DFT-PBEsol predicts that cubic Li₃Sb has a bulk modulus B0 of 34 GPa.
DFT-PBEsol gives Ta₃Sb (#223) a bulk modulus B0 of 204 GPa.
DFT-PBEsol gives BaK (#221) a bulk modulus B0 of 7 GPa.
PET-OMAD-S (machine-learned potential) gives B2 PdBe (#221) a bulk modulus B0 of 174 GPa.
As measured, CdS (wurtzite, P63mc) at ambient pressure has a bulk modulus of 62 GPa (298 K). PET-OMAD-S (machine-learned potential) predicts that wurtzite CdS (P63mc) (at 3 GPa) has a bulk modulus B0 of 73 GPa.
DFT-PBEsol gives InGaN2 (R-3m) a bulk modulus B0 of 199 GPa.
GFN1-xTB (tight binding) gives B₂NP (#8) a bulk modulus B0 of 188 GPa.
When Na (Im-3m) is measured, the bulk modulus is 6.2 GPa (298 K, isothermal). DFT (LDA) predicts that Na (#229) has a bulk modulus B0 of 9 GPa.
DFT-PBEsol gives La₃Sr (#221) a bulk modulus B0 of 23 GPa.
In the lab, AlAs (F-43m) shows a bulk modulus of 74 GPa (X-ray diffraction in a diamond anvil cell). DFT-PBE gives zinc blende AlAs a bulk modulus B0 of 67 GPa.
PET-OMAD-S (machine-learned potential) predicts that half-Heusler NiTiGe (#216) has a bulk modulus B0 of 149 GPa.
SevenNet-l3i5 (machine-learned potential) gives NbTa₃C₄ (#65) a bulk modulus B0 of 316 GPa.
In experiments on LiI (Fm-3m), the bulk modulus is 17.2 GPa (rock-salt). DFT (LDA) gives rock salt LiI a bulk modulus B0 of 26 GPa.
DFT-PBEsol predicts that VGeSi (P4/nmm) has a bulk modulus B0 of 163 GPa.
PET-OMAD-S (machine-learned potential) predicts that In₂NP (#115) has a bulk modulus B0 of 91 GPa.
DFT-PBEsol gives MgAuSn (P63mc) a bulk modulus B0 of 66 GPa.